Simulation summary

In4GaPAs4 (Imm2, no. 44) was studied in SevenNet-0 (machine-learned potential), where its volume per atom equals 27.6 Å³/atom.

VSn2S6 (C2/m, no. 12) was studied in PBE+D3(BJ), where its volume per atom equals 20.5 Å³/atom.

potassium bromide (Pm-3m, no. 221) was studied in r2SCAN+D4, where its volume per atom equals 30.9 Å³/atom. Experimentally, KBr (Fm-3m) has a volume of 35.69 Å³/atom (diffraction).

CaSnTe2 (P4/mmm, no. 123) was studied in PET-MAD-S 1.6 (machine-learned potential), where its volume per atom equals 32.4 Å³/atom.

diamond cubic silicon (Fd-3m, no. 227) was studied in RPBE, where its volume per atom equals 20.8 Å³/atom. When Si (Fd-3m) is measured, the volume is 20.02 Å³/atom (diffraction).

ZrSnSe4 (P2/m) was studied in optB88-vdW, where its volume per atom equals 27.1 Å³/atom.

Within PET-OMAD-S (machine-learned potential), In2AlGaN4 (P3m1, no. 156) is found to have a volume per atom of 13.2 Å³/atom.

Within DFT (PBE), AgPdZn2 (P2/m, no. 10) is found to have a volume per atom of 15.5 Å³/atom.

Within DFT (PBEsol), vanadyl phosphate (C2/m, no. 12) is found to have a volume per atom of 11.8 Å³/atom. Measurements on VPO5 (Pnma) find a volume of 11.87 Å³/atom (diffraction).

Within SevenNet-l3i5 (machine-learned potential), perovskite calcium zirconium sulfide is found to have a volume per atom of 22.5 Å³/atom.

Within DFT-LDA, MgZnSe2 (P3m1, no. 156) is found to have a volume per atom of 23.4 Å³/atom.

Within PET-OMat-S (machine-learned potential), PbMgSe2 (R-3m, no. 166) is found to have a volume per atom of 25.4 Å³/atom.

Cd3HgZn4Se8 (R3m, no. 160) was studied in DFT-LDA, where its volume per atom equals 24.3 Å³/atom.

Pb4Hf2TiSnO12 (I4mm, no. 107) was studied in LAK, where its volume per atom equals 14.0 Å³/atom.

Within MACE-MPA-0 (machine-learned potential), alpha-quartz silica (P3_221, no. 154) is found to have a volume per atom of 13.4 Å³/atom. When it is measured, the volume is 12.58 Å³/atom (298 K, diffraction).

Zr2Nb3CN4 (Immm) was studied in SevenNet-0 (machine-learned potential), where its volume per atom equals 11.7 Å³/atom.

GaAl5As6 (C2/m, no. 12) was studied in SevenNet-0 (machine-learned potential), where its volume per atom equals 18.9 Å³/atom.

Sr2Ca4SnGeO2 (Cmmm, no. 65) was studied in DFT (PBEsol), where its volume per atom equals 22.7 Å³/atom.

Pt4GeSi3 (Pm) was studied in SevenNet-0 (machine-learned potential), where its volume per atom equals 15.9 Å³/atom.

NiZnGaBi (P3m1, no. 156) was studied in SevenNet-l3i5 (machine-learned potential), where its volume per atom equals 19.6 Å³/atom.

manganese disulfide (Fd-3m, no. 227) was studied in DFT (PBEsol), where its volume per atom equals 17.1 Å³/atom. As measured, MnS2 (Pa-3) has a volume of 18.76 Å³/atom (diffraction).

Within DFT (PBE), SnSi2O6 (C222) is found to have a volume per atom of 16.5 Å³/atom.

lanthanum lutetium oxide (P3m1, no. 156) was studied in DFT (PBEsol), where its volume per atom equals 14.3 Å³/atom.

BaCdOSe (Pm) was studied in r2SCAN meta-GGA, where its volume per atom equals 24.1 Å³/atom.

TiSnGe4Si2O16 (Pmm2, no. 25) was studied in DFT (PBEsol), where its volume per atom equals 9.5 Å³/atom.

Within optB86b-vdW, SiSSe (P3m1) is found to have a volume per atom of 19.9 Å³/atom.

Within DFT (PBEsol), rutile germanium dioxide (P4_2/mnm, no. 136) is found to have a volume per atom of 9.5 Å³/atom. In experiments on it, the volume is 9.22 Å³/atom (diffraction).

Within DFT (PBEsol), Au2Cu2In3Sn (P3m1, no. 156) is found to have a volume per atom of 20.0 Å³/atom.

BiSbTe3 (Cm) was studied in PBE+D3(BJ), where its volume per atom equals 32.6 Å³/atom.

Within SevenNet-l3i5+D3(BJ) (machine-learned potential), Rb2TaNbO6 (I4mm) is found to have a volume per atom of 16.7 Å³/atom.

Within PET-OMat-S (machine-learned potential), zirconium monosulfide (P6_3/mmc, no. 194) is found to have a volume per atom of 17.7 Å³/atom. Measurements on ZrS (P4/nmm) find a volume of 19.88 Å³/atom (diffraction).

Within r2SCAN meta-GGA, AlIn2GaAs3P (Cm) is found to have a volume per atom of 24.8 Å³/atom.